DFT results

We ran HSE06 hybrid DFT on Ca3CoC4 (C2/m) and found that its calculated band gap E_g is 0.0 eV. Experimentally, unstrained Se (P3221) has a smallest direct gap of 1.95 eV (at an unstated temperature). We ran evGW0@r2SCAN on Se (C2221) (-0.5% uniaxial strain along [100]) and found that its calculated lowest direct band-gap energy E_dir is 2.183 eV. When rhombohedral Au3TaS3Te (R3m, #160) is calculated with TASK, the hole conductivity effective mass (directional harmonic mean) is 0.469 m0. We ran r2SCAN meta-GGA on orthorhombic ordered Cd0.25Zn0.75Se0.75Te0.25 (Imm2, #44) and found that its cell volume per atom is 26 Å3/atom. We ran DD-PBE0 on rhombohedral SrPdBr6 (R-3, #148) and found that its calculated band gap E_g is 1.9 eV. When triclinic HfTe2I2 (P-1, #2) is calculated with rev-vdW-DF2, the calculated lowest direct band-gap energy E_dir is 0.811 eV. We ran r2SCAN meta-GGA on tetragonal Li2MnSiSe4 (I-42m, #121) (under biaxial strain of +0.75% in the (001) plane) and found that its electron effective mass is 1.49 m0. When hexagonal DyZnSi (P-6m2, #187) is calculated with MACE-MPA-0 (machine-learned potential), the C44 is 59.62 GPa, the Poisson's ratio from the Hill-averaged bulk and shear moduli is 0.215, the speed of sound (longitudinal, polycrystalline) is 4.920 km/s, the aggregate shear-wave velocity V_S is 2.966 km/s and the θ_D from elastic constants is 361.5 K. We ran HSE06 hybrid DFT on rhombohedral ordered K0.5Na0.5Sr0.5Ca0.5I3 (R3, #146) and found that its ρ_calc is 3.555 g/cm^3, its average nearest-neighbor distance is 3.215 Å, its lattice constant a is 8.345 Å, its c is 22.10 Å and its mean distance between the iodine site and the 4 closest atoms is 3.324 Å. We ran HSE06+D3(BJ) on monoclinic ordered InSe0.5S0.5 (P2_1/m, #11) and found that its electron effective mass is 0.15 m0. We ran BLYP on orthorhombic VNiSi (Pnma, #62) (under biaxial strain of -1% in the (010) plane) and found that its calculated band gap E_g is 0.0 eV. When monoclinic Sr2HfPtO6 (C2/m, #12) is calculated with MACE-MPA-0 (machine-learned potential), the formation enthalpy is -2.6 eV atom⁻¹. Experiment gives ZnSe (phase not stated) a band gap of 2.8 eV (77 K). We ran PBEsol+SOC on cubic ZnSe (Fm-3m, #225) and found that its calculated band gap E_g is 0.0 eV. We ran PBE0+SOC on BaCaTi2O6 (Pmm2) (+2.4% biaxial strain in the (100) plane, other dimensions held) and found that its calculated band gap E_g is 4.8 eV. We ran PET-OMAD-S+D3(BJ) (machine-learned potential) on monoclinic ordered Al0.5Ga1.5Se2Te (Cm, #8) and found that its softest optical mode frequency at q = 0 (negative if unstable) is 38.38 cm^-1. When ZnAu2Ga (P63/mmc) (at 2.5 GPa) is calculated with vdW-DF3-opt2, the calculated band gap E_g is 0.0 eV. When rhombohedral Ga3In4As4Sb3 (R3m, #160) (at 4 gigapascals) is calculated with HSE06 hybrid DFT, the calculated lowest direct band-gap energy E_dir is 0.790 eV. We ran DFT-LDA on trigonal ordered TaW0.5Mo0.5N2 (P3m1, #156) and found that its cell volume per atom is 10 Å3/atom. We ran LAK on monoclinic BeAs2 (C2/c, #15) (under biaxial strain of -1.6% in the (001) plane) and found that its calculated lowest direct band-gap energy E_dir is 0.932 eV. When orthorhombic TiTe3Se (Ama2, #40) is calculated with MS2, the calculated band gap E_g is 0.0 eV. When hexagonal RaO (P6_3/mmc, #194) is calculated with PET-MAD-S 1.6 (machine-learned potential), the Hill-averaged shear modulus G_H is 16.22 GPa, the Hill Young's modulus E_H is 44.98 GPa, the E − E_rocksalt is -13.43 meV atom⁻¹, the Poisson's ratio from the Hill-averaged bulk and shear moduli is 0.387, the speed of sound (longitudinal, polycrystalline) is 3.143 km/s and the aggregate shear-wave velocity V_S is 1.351 km/s. We ran r2SCAN meta-GGA on KLaZrSnO6 (I-4) and found that its lattice constant a is 5.723 Å, its c is 8.300 Å, its ρ_calc is 5.913 g/cm^3 and its average nearest-neighbor distance is 2.176 Å. We ran PET-OMAD-S (machine-learned potential) on monoclinic Ta2Ti3Si4 (P2_1/c, #14) and found that its cell volume per atom is 15 Å3/atom. We ran DFT (PBEsol) on orthorhombic Ti3VSiC2 (Cmcm, #63) (lattice parameters set to HfTi3SiC2 values) and found that its density of electronic states g(E) within roughly 0.4 eV on either side of the Fermi level is 0.529 states/eV per atom. We ran HSE06+D3 on trigonal Zr2SnS6 (P-3m1, #164) (under biaxial strain of -3.6% in the (0001) plane) and found that its cell volume per atom is 22 Å3/atom. We ran vdW-DF on IrCo4Ni3 (P3m1) (remark: doubtful: it includes the strain energy of another functional's geometry) and found that its formation enthalpy is 0.1 eV atom⁻¹. We ran r2SCAN meta-GGA on rhombohedral Sc2SbSe (R-3m, #166) (remark: doubtful: it includes the strain energy of another functional's geometry) and found that its formation enthalpy is -1.5 eV atom⁻¹. We ran r2SCAN+D3(BJ) on SeOCl2 (P21/m) and found that its lattice constant a is 4.230 Å, its b lattice parameter is 10.58 Å, its c is 4.385 Å, its ρ_calc is 2.812 g/cm^3, its average nearest-neighbor distance is 1.926 Å and its β (conventional cell) is 93.61 degrees. When orthorhombic RuFeNi4 (Pmmm, #47) is calculated with SevenNet-0 (machine-learned potential), the bulk modulus B is 224 GPa. When CH4N2O (P-421m) at ambient pressure is measured, the volume is 9.11 Å³/atom (293 K, diffraction). We ran r2SCAN+D3(BJ) on urea (CH4N2O) (P-42_1m, #113) (at 3 gigapascals) and found that its cell volume per atom is 8 Å3/atom. When Cr3Ge (Fm-3m) is calculated with DFT (PBEsol) (remark: doubtful), the density of electronic states g(E) within roughly 0.2 eV on either side of the Fermi level is 0.878 states/eV per atom, the mean carrier speed at the Fermi energy is 2.305 10⁵ m/s, the spin polarization near the Fermi level is -33.92 %, the Hill-averaged shear modulus G_H is 67.60 GPa, the Hill Young's modulus E_H is 178.1 GPa and the C11 is 214.4 GPa. We ran r2SCAN meta-GGA on tetragonal NbRu2Ag (P4/mmm, #123) and found that its density of electronic states g(E) within roughly 0.2 eV on either side of the Fermi level is 0.875 states/eV per atom and its mean carrier speed at the Fermi energy is 3.719 10⁵ m/s.